We ran GW (G₀W₀@PBEsol) on rhombohedral BiSbSe2Te (R3m, #160) and found that its calculated direct band gap is 0.574 eV. When BiSbSe2Te (tetradymite solid solution, R-3m) is measured, the band gap is 0.3 eV (77 K, scanning tunneling spectroscopy).

We ran PBE0 on trigonal Al6As2PSb3 (P3m1, #156) (+1.5% equibiaxial strain in (0001)) and found that its calculated direct band gap is 1.712 eV.

We ran DFT-LDA on AsGa (under uniaxial strain of +4.5% in the [110] direction, other dimensions fixed) (remark: doubtful: the gap is so narrow that the bands may be crossed or inverted) and found that its calculated direct band gap is 0.050 eV. As measured, unstrained AsGa (zincblende, F-43m) has a band gap of 1.4 eV.

When tetragonal ordered Ba0.5Sr0.5ZrO3 (P4/mmm, #123) is calculated with PBE0@PBE, the calculated direct band gap is 6.101 eV.

We ran DFT (PBE) on cubic CsF3Pb and found that its calculated direct band gap is 2.870 eV.

We ran DFT-LDA on monoclinic ordered Ge0.25Si0.75 (P2_1/m, #11) and found that its calculated direct band gap is 0.190 eV.

When Ge2SiN4 (I-42d) (-1% biaxial strain in the (001) plane) is calculated with HSE06@PBE, the calculated direct band gap is 4.338 eV.

When a free-standing 2D crystal of As3BiSe2Te4 is calculated with HSE06 hybrid DFT, the calculated direct band gap is 1.402 eV.

We ran SCAN on cubic Rb3Bi (Fm-3m) and found that its calculated direct band gap is 0.589 eV.

We ran r2SCAN meta-GGA on trigonal PtS2Se2Sn (P3m1, #156) and found that its calculated direct band gap is 1.293 eV.

When alpha-LiGaO2 (R-3m) (-1.2% uniaxial strain along [11-20]) is calculated with DFT (PBEsol), the calculated direct band gap is 4.183 eV. Experimentally, unstrained LiGaO2 (Pna21) has a band gap of 5.6 eV (powder, optical band gap).

We ran GW (G₀W₀@PBE) on TlAlSe2 (I4/mcm) (+2.25% biaxial strain in the (100) plane) and found that its calculated direct band gap is 1.238 eV.

We ran GW (G₀W₀@PBE) on HfSiO4 (Cmmm) (at 3 GPa) and found that its calculated direct band gap is 3.792 eV.

When wurtzite AlN (P63mc) (-1% uniaxial strain along [11-20]) is calculated with HSE06@PBE, the calculated direct band gap is 5.467 eV. As measured, unstrained AlN (P63mc) has a band gap of 6.0 eV (direct).

When orthorhombic O5SnTe (Pnma, #62) is calculated with HSE06 hybrid DFT, the calculated direct band gap is 0.809 eV.

When TiO2 (P42/nmc) is calculated with r2SCAN0, the calculated direct band gap is 5.134 eV. As measured, TiO2 (anatase, I41/amd) has a smallest direct gap of 3.98 eV (experiment quoted from earlier work).

When monoclinic GeO6Si2 (C2, #5) is calculated with DFT (PBE), the calculated direct band gap is 4.672 eV.

We ran r2SCAN meta-GGA on orthorhombic ordered W0.75Mo0.25S2 (Pmm2, #25) and found that its calculated direct band gap is 1.578 eV. As measured, W0.75Mo0.25S2 (alloy, P63/mmc) has an optical gap of 1.9 eV (1 layer, reflectance contrast at room temperature).

We ran HSE06@PBE on tetragonal ClH (I4mm, #107) (2 GPa) and found that its calculated direct band gap is 6.757 eV.

When B8 BaO (under biaxial strain of +1% in the (0001) plane, other dimensions fixed) is calculated with PBE+SOC, the calculated direct band gap is 2.483 eV. When unstrained BaO (NaCl type, Fm-3m) is measured, the smallest direct gap is 3.98 eV (single crystal, 2 K, direct gap at X point).

We ran GW (G₀W₀@PBE) on monoclinic HfO2 (P2_1/c, #14) and found that its calculated direct band gap is 5.737 eV. In the lab, HfO2 (P21/c) shows a smallest direct gap of 5.61 eV (monoclinic, powder, 300 K, diffuse reflectance).

We ran PBE0@PBE on monoclinic Al2Se3 (Cc, #9) and found that its calculated direct band gap is 3.577 eV. When it is measured, the band gap is 3.1 eV (α, monoclinic).

We ran HSE06 hybrid DFT on K2Ag2SeTe (P4mm) (+2% biaxial strain in the (001) plane) and found that its calculated direct band gap is 1.290 eV.

When OZn is calculated with r2SCAN+rVV10, the calculated direct band gap is 1.168 eV. Measurements on OZn (P63mc) find a band gap of 3.4 eV.

When cubic O3PbTi is calculated with r2SCANh, the calculated direct band gap is 2.627 eV.

When cubic Li2S (Fm-3m, #225) is calculated with HSE06 hybrid DFT, the calculated direct band gap is 5.709 eV.

When rock-salt AgBr (Fm-3m) is calculated with HSE06 hybrid DFT, the calculated direct band gap is 3.554 eV. As measured, AgBr (phase not stated) has a smallest direct gap of 4.44 eV (4.2 K, exciton peak plus binding energy, optical absorption).

We ran r2SCAN+D3(BJ) on monoclinic ordered MoSe1.25S0.75 (Cm, #8) and found that its calculated direct band gap is 1.578 eV.

We ran HSE06@PBE on orthorhombic ordered LiCl0.8Br0.2 (Immm, #71) (under biaxial strain of +2.4% in the (010) plane, other dimensions fixed) and found that its calculated direct band gap is 6.626 eV.

We ran PBE0 on rhombohedral CdInO4Sc (R3m, #160) (+3% [0001] uniaxial strain) and found that its calculated direct band gap is 3.155 eV.

We ran revPBE+D3(BJ) on orthorhombic C3Si (Pmm2, #25) and found that its calculated direct band gap is 1.132 eV.

When Li2MgSi2O6 (R-3) (at 12 GPa) is calculated with DFT (PBE), the calculated direct band gap is 6.914 eV.